{"formula": "intermetallic RhIn2", "sg": "P4/mmm", "xc": "PBEsol", "average DOS within approximately ±0.2 eV of the Fermi level [states/eV per atom]": 0.486, "average v_F [10⁵ m/s]": 7.191, "isotropic shear modulus μ (Hill approximation) [GPa]": 48.16, "polycrystalline Young's modulus (Hill) [GPa]": 126.1, "C11 [GPa]": 192.7, "C12 [GPa]": 38.69}
{"formula": "intermetallic Pt3RhCu2Al6", "sg": "I4mm", "xc": "r²SCAN", "remark": "doubtful: the cell and its end members may not have kept one structure", "formation energy referenced to the P4/mmm phases of Rh2CuAl3 and Pt2CuAl3 [meV/atom]": 5.341}
{"formula": "ordered Mg0.5Cd0.5S", "sg": "P-4m2", "xc": "MACE-MPA-0+D3(BJ) (machine-learned potential)", "atomic volume [Å³/atom]": 23.8}
{"formula": "Ba2SrNa", "sg": "Cmmm", "xc": "rSCAN", "average DOS within approximately ±0.2 eV of the Fermi level [states/eV per atom]": 1.295, "average v_F [10⁵ m/s]": 2.527}
{"formula": "tin zinc selenide (SnZn3Se4)", "sg": "R3m", "xc": "HSE06", "atomic volume [Å³/atom]": 26.2}
{"formula": "mercury nitride (HgN2)", "sg": "C2/m", "xc": "PBEsol", "remark": "doubtful", "calculated band-gap energy [eV]": 0.47}
{"formula": "cinnabar (mercuric sulfide)", "case": "(0001) plane strained biaxially by +2%", "xc": "r²SCAN+D3(BJ)", "atomic volume [Å³/atom]": 24.8, "expt.": "unstrained HgS (P3221): volume = 23.55 Å³/atom (diffraction)"}
{"formula": "BaLaNO", "sg": "R3m", "case": "(10-10) plane strained biaxially by +1.5%", "xc": "HSE06", "lowest Γ-point phonon frequency excluding acoustic modes (imaginary reported as negative) [cm^-1]": 51.74}
{"formula": "intermetallic In7SnPb", "sg": "P312", "xc": "LDA (VWN)", "average DOS within approximately ±0.4 eV of the Fermi level [states/eV per atom]": 0.458}
{"formula": "intermetallic Ni3AuSn2", "sg": "P6/mmm", "xc": "r²SCAN", "crystallographic density D_x [g/cm³]": 10.16, "mean nearest-neighbour distance [angstrom]": 2.594, "lattice parameter a [angstrom]": 5.233, "lattice parameter c [angstrom]": 4.205, "average distance from the Au site to its 6 nearest neighbors [angstrom]": 2.616}
{"formula": "Ta2HfC2Si", "sg": "I4mm", "xc": "r²SCAN", "remark": "without LO-TO splitting", "highest-frequency Γ mode without LO–TO splitting [cm^-1]": 628}
{"formula": "gallium carbide (Ga4C3)", "sg": "R-3m", "case": "at the lattice parameters of Al4C3", "xc": "r²SCAN-L", "calculated band-gap energy [eV]": 0.84}